MACE-MPA-0 (machine-learned potential) run on TiFe2Ag2Se6 in P-31m (remark: doubtful: it relaxed to a cell whose proportions differ from the given one's by over 8%) finished: volume = 20.9 Å³ per atom
r2SCAN run on AlAu5 in P4/mmm, (001) plane strained biaxially by +1.6% finished: volume = 17.4 Å³ per atom
PET-OMat-S (machine-learned potential) run on NbCo2Pt in Fm-3m finished: volume = 13.7 Å³ per atom
EAM (force field) run on Al4Ni2PtW in R3m, uniaxial strain ∥ [11-20]: +2.25% finished: volume = 15.1 Å³ per atom
r2SCAN+rVV10 run on GeH4 in C2/c, 2 GPa finished: volume = 10.3 Å³ per atom
SG4 run on alpha-PtTi, uniaxial strain ∥ [010]: +1.5% finished: volume = 15.2 Å³ per atom; vs measured: unstrained PtTi (Pm-3m): volume = 16.26 Å³/atom (diffraction)
PET-OMAD-S (machine-learned potential) run on In4PAsSb2 in Fmm2 finished: volume = 30.5 Å³ per atom
PBEsol run on Ca2PtAu in Amm2, -1.2% uniaxial strain along [100] finished: volume = 23.2 Å³ per atom
PET-OMat-S (machine-learned potential) run on Ni13Pd3 in P-6m2, 5 GPa finished: volume = 11.4 Å³ per atom
HSE06 run on PtSrO3 in P6322 finished: volume = 15.4 Å³ per atom
r2SCAN run on Sn4PbS5 in R-3m, uniaxial strain ∥ [0001]: +2.4% finished: volume = 25.1 Å³ per atom
PET-MAD-S 1.6 (machine-learned potential) run on SnMgCu4 in C2/m finished: volume = 14.4 Å³ per atom
r2SCAN run on AgLuO2 in P63/mmc finished: volume = 15.7 Å³ per atom
r2SCAN run on Zr4Pt4SnGeSi2 in Pm, -1.2% uniaxial strain along [001] finished: volume = 19.7 Å³ per atom
PBEsol run on Ag6SrF8 in R-3 (remark: doubtful: it relaxed to a cell whose proportions differ from the given one's by over 8%) finished: volume = 15.2 Å³ per atom
PET-OMat-S+D3(BJ) (machine-learned potential) run on Zn4PbMgTe6 in P3m1 finished: volume = 31.5 Å³ per atom
r2SCAN run on Al4Fe3 in C2/m finished: volume = 13.9 Å³ per atom
PET-OMAD-S (machine-learned potential) run on InZnSiN3 in Cc finished: volume = 11.8 Å³ per atom
r2SCAN run on Rb4AgH5 in R-3m finished: volume = 21.9 Å³ per atom
PBEsol run on Pb2La4O in I4/mmm, uniaxial strain ∥ [100]: -1.2% finished: volume = 29.0 Å³ per atom
MACE-MPA-0 (machine-learned potential) run on Sn3Sr4Si in Pmm2, uniaxial strain ∥ [001]: +3% finished: volume = 33.8 Å³ per atom
HSE06 run on Zn3S2Se in P-4m2 finished: volume = 20.7 Å³ per atom
r2SCAN run on GaPt6Ta in Amm2 finished: volume = 15.4 Å³ per atom
rev-vdW-DF2 run on Bi4Se3Te3 in R3m finished: volume = 31.7 Å³ per atom
SevenNet-0 (machine-learned potential) run on TbNaO2 in R-3m finished: volume = 14.5 Å³ per atom
rev-vdW-DF2 run on Ge2Bi2S5 in P-3m1, (0001) plane strained biaxially by -1.2% finished: volume = 23.1 Å³ per atom
HSEsol+SOC run on Al2InMg2 in P2/m finished: volume = 20.0 Å³ per atom
MACE-MPA-0 (machine-learned potential) run on VNiCo4S8 in R3m finished: volume = 14.8 Å³ per atom
PBEsol run on InGa6N4As3 in R3m, +1% biaxial strain in the (0001) plane finished: volume = 16.7 Å³ per atom
r2SCAN+D3(BJ) run on C10H8BrN3O2 in P21/m, (001) plane strained biaxially by -1% finished: volume = 10.4 Å³ per atom; vs measured: unstrained C10H8BrN3O2 (P21/m): volume = 11.20 Å³/atom (250 K, diffraction)
r2SCAN run on Ga2Ni3Sc in P63/mmc, uniaxial strain ∥ [0001]: -3% finished: volume = 13.2 Å³ per atom
MACE-MPA-0 (machine-learned potential) run on PdHf2N in Cmcm, uniaxial strain ∥ [100]: +2% finished: volume = 15.0 Å³ per atom